| Compound | Space group | System | Method | Remark | Theoretical energy band gap [eV] | measured |
|---|---|---|---|---|---|---|
| osmium dioxide (OsO2) | #136 | - | HSEsol | - | 0.23 | - |
| AlVTe2O8 | #14 | - | revTPSS | - | 2.73 | band gap 2.9 eV (UV-vis diffuse reflectance) |
| double perovskite strontium yttrium tantalate | - | - | PBE0 | - | 6.28 | optical gap 4.7 eV (at room temperature, from the onset of optical absorption) |
| Na2In2GeSe6 | #9 | - | PBE0 | - | 3.16 | band gap 2.47 eV (powder, UV-vis-NIR diffuse reflectance) |
| NdVO4 | I41/amd | on the r2SCAN structure | an optimally tuned hybrid | 4f levels left out | 5.20 | optical gap 3.72 eV (zircon, single crystal, 298 K, direct, optical absorption) |
| β-potassium borohydride | - | - | HSE06+D3 | - | 7.34 | - |
| Pb7Bi4Se13 | C2/m | - | LAK | - | 1.26 | band gap 0.29 eV (monoclinic) |
| thallium tetrathiophosphate (Tl3PS4) | #62 | - | DFT-r2SCAN | - | 2.42 | band gap 2.2 eV (from P K emission and absorption edges, error 0.3 eV, X-ray emission and absorption) |
| RbAuI3 | #12 | - | r2SCANh | - | 1.41 | band gap 1.11 eV (distorted double perovskite, monoclinic, powder absorption spectroscopy) |
| thallium arsenic selenide (Tl3AsSe3) | #160 | cell and ions relaxed in r2SCAN+rVV10 | G0W0 from r2SCAN | - | 1.41 | band gap 1.3 eV |
| niobium pentaiodide (NbI5) | #2 | cell and ions relaxed in r2SCAN+rVV10 | an optimally tuned hybrid with spin-orbit coupling | - | 1.26 | NbI5 (phase not stated): band gap 1.0 eV |
| Ag8GeS6 | #33 | structure relaxed at the r²SCAN level | LC-ωPBE | - | 6.38 | band gap 1.4 eV (single crystal) |
| antimony arsenide (SbAs) | #160 | - | r2SCAN, corrected for spin-orbit coupling | - | 0.00 | band gap 0 eV (metallic, no gap) |
| CsTmCdTe3 | #63 | - | BEEF-vdW | 4f levels left out | 1.64 | band gap 2.01 eV (orthorhombic) |
| beryllium aluminate (BeAl2O4) | #62 | structure relaxed at the r²SCAN level | HSE06 with spin-orbit coupling | - | 8.33 | band gap 9.0 eV (approximate value) |
| Na2ZnGe2S6 | #9 | structure relaxed at the r²SCAN level | LC-ωPBE | - | 8.55 | band gap 3.25 eV |
| indium(III) telluride (In2Te3) | #44 | cell and ions relaxed in r2SCAN+rVV10 | HLE17 | - | 0.50 | In2Te3 (ZnS type, F-43m): band gap 1.02 eV (298 K) |
| rocksalt lead telluride | - | cell and ions relaxed in r2SCAN+rVV10 | QSGW | - | 1.31 | band gap 0.31 eV (rock salt, 300 K) |
| rutile SnO2 | P42/mnm | on the r2SCAN structure | G0W0 from r2SCAN | - | 3.36 | band gap 3.6 eV (300 K, optical) |
| antifluorite lithium telluride | #225 | - | DFT-HSE06 | - | 3.18 | - |
| scheelite-type SrMoO4 | I41/a | - | r2SCANh | - | 5.08 | - |
| Pb3(B3O7)(NO3) | #62 | - | HSEsol | - | 4.49 | - |
| chalcopyrite AgFeSe2 | I-42d | - | r2SCAN0 | - | 2.83 | band gap 0.23 eV (chalcopyrite) |
| α-germanium monosulfide | - | - | revPBE | it relaxed far from the starting structure | 1.81 | band gap 1.77 eV (B16) |
| δ-MoN | P63mc | - | PBE0 | - | 0.00 | band gap 0 eV (hexagonal, ordered, a metal, no gap) |
| LiEuPSe4 | Ama2 | - | HSE06+D3 | - | 1.37 | optical gap 2.0 eV (at an unstated temperature) |
| RbAg2SbS4 | P3221 | on the r2SCAN+rVV10 structure | LAK | - | 1.35 | - |
| nickel phosphorus trisulfide (NiPS3) | #12 | cell and ions relaxed in r2SCAN+rVV10 | DFT-HSE06 | - | 2.94 | band gap 1.8 eV (monoclinic layered, single crystal, spectroscopic ellipsometry) |
| AgBiP2S6 | P-1 | on the r2SCAN+rVV10 structure | DFT-HSE06 | it relaxed far from the starting structure | 1.91 | band gap 1.7 eV (powder, 295 K, diffuse reflectance) |
| rocksalt thulium arsenide | - | - | rVV10 | 4f levels left out | 0.00 | - |
| zabuyelite (Li2CO3) | C2/c | - | DFT-HSE06 | - | 7.26 | optical gap 7.5 eV (roughly, between 7.1 and 7.6 eV by the onset's assumed shape, at 295 K, by reflection electron energy loss spectroscopy) |
| PbFe12O19 | P63/mmc | on the r2SCAN+U structure | LC-ωPBE | - | 8.05 | band gap 2.3 eV (n-type electrode) |